Calculated properties

trigonal TiTa2Nb3N6 (space group P3m1) by r2SCAN meta-GGA → length of lattice vector a 2.939 angstrom, cell length c 17.08 angstrom, theoretical density 10.04 g/cm3, mean nearest-neighbour distance 2.207 angstrom
trigonal Ca3SSe2 (space group P-3m1) by r2SCAN meta-GGA → me* 0.41 m₀
monoclinic aluminum phosphate (space group P2_1), +1.2% (001) biaxial strain by HISS → calculated electronic band gap 8.24 eV [measured: unstrained AlPO4 (phase not stated): optical gap = 8.1 eV]
hcp cobalt (space group P6_3/mmc), sheared by +4.5% between the [1-100] and [0001] axes by GGA-PBEsol (remark: without LO-TO splitting) → top zone-centre optical mode 274 cm⁻¹
AlInSi2S6 (space group Cm), -1.2% uniaxial strain along [100] by rVV10 → calculated electronic band gap 1.27 eV
monoclinic Sc3GaN4 (space group C2/m) by r2SCAN meta-GGA → calculated electronic band gap 0.98 eV
monoclinic SnSi (space group Cm) by HSE06 hybrid DFT → calculated electronic band gap 0.90 eV
MgBe4S2Se3 (space group Imm2) by PET-MAD-S 1.6 (machine-learned potential) → softest optical mode frequency at q = 0 (negative if unstable) 66.82 cm⁻¹
ZrTaHf2 (space group Fm-3m) by r2SCAN meta-GGA → DOS within ~0.2 eV of EF 1.800 states/eV per atom, Fermi-surface average of vF 3.201 10⁵ m/s
tetragonal TiMoN (space group P4/mmm) by GGA-PBEsol (remark: without LO-TO splitting) → top zone-centre optical mode 625 cm⁻¹
tetragonal CaLiAs (space group I4/mmm) by WC → E_form -0.99 eV/atom
trigonal BaNaMg2In2 (space group P-3m1) by PET-OMat-S (machine-learned potential) → elastic constant C44 12.92 GPa, Voigt-Reuss-Hill Poisson ratio ν_VRH 0.277, longitudinal wave speed cL in a polycrystal 3.278 km/s, S-wave velocity of the polycrystalline material 1.821 km/s, θD^el 192.1 K
Li2BaCaSb2 (space group P-3m1) by GGA-PBEsol → softest optical mode frequency at q = 0 (negative if unstable) 71.72 cm⁻¹
cubic KRbAgRhF6 (space group F-43m) by HSE06 hybrid DFT → calculated electronic band gap 3.78 eV
cubic ZrAgZn2 (space group F-43m) by HSE06 hybrid DFT → compression modulus 107 GPa
rhombohedral La2CoNiO6 (space group R-3) by HSE06 hybrid DFT → total magnetic moment per atom 0.30 μB/atom
Zn2TiSnO6 (space group R3) by SevenNet-0+D3(BJ) (machine-learned potential) → E_form -2.02 eV/atom
rhombohedral ZrAl2B6 (space group R-3m) by HSE06 hybrid DFT → calculated electronic band gap 0.00 eV
wurtzite boron phosphide, [0001] axis strained uniaxially by +1.6% by GFN1-xTB (tight binding) → volume 12.1 A^3/atom [measured: unstrained BP (F-43m): volume = 11.77 Å³/atom (diffraction)]
cubic Pd2P (space group Fm-3m) by r2SCAN meta-GGA (remark: without LO-TO splitting) → top zone-centre optical mode 259 cm⁻¹
monoclinic HfZrS4 (space group C2/m), [010] axis strained uniaxially by -1.5% by r2SCAN+D3(BJ) → volume 22.7 A^3/atom
tetragonal perovskite barium metaplumbate, -1% (100) biaxial strain by MACE-MPA-0 (machine-learned potential) (remark: without LO-TO splitting) → top zone-centre optical mode 613 cm⁻¹
Ag2LiInBr2Cl4 (space group P1) by r2SCAN meta-GGA → static dielectric constant ε0 8.6
rhombohedral MgInGaO4 (space group R3m), -3% (0001) biaxial strain by GGA-PBEsol → energy relative to the unstrained structure 20.33 meV per atom, average in-plane stress (σxx + σyy)/2 (tensile > 0) -9.343 GPa
hexagonal BaAgP (space group P-6m2) by PET-OMAD-S (machine-learned potential) (remark: without LO-TO splitting) → top zone-centre optical mode 222 cm⁻¹
tetragonal ScAl4As5 (space group I-4) by r2SCAN meta-GGA → volume 24.0 A^3/atom
triclinic InHSe (space group P-1) by r2SCAN+D3(BJ) → calculated smallest valence-to-conduction band gap at the same k-point 1.791 eV
orthorhombic Ca3PCl3 (space group Cmmm) by r2SCAN+SOC → calculated smallest valence-to-conduction band gap at the same k-point 2.150 eV
hexagonal Cd2HgS3 (space group P6_3mc) by GGA-PBEsol → E_form -0.49 eV/atom
orthorhombic ScSbGa2O6 (space group Pcc2) by WC → calculated electronic band gap 2.27 eV
brookite titanium dioxide, [001] axis strained uniaxially by -1.6% by r2SCAN meta-GGA → volume 10.7 A^3/atom [measured: unstrained TiO2 (Pbca): volume = 10.72 Å³/atom (diffraction)]
tetragonal Pt6GaGe (space group I-42m) by HSE06 hybrid DFT → volume 15.0 A^3/atom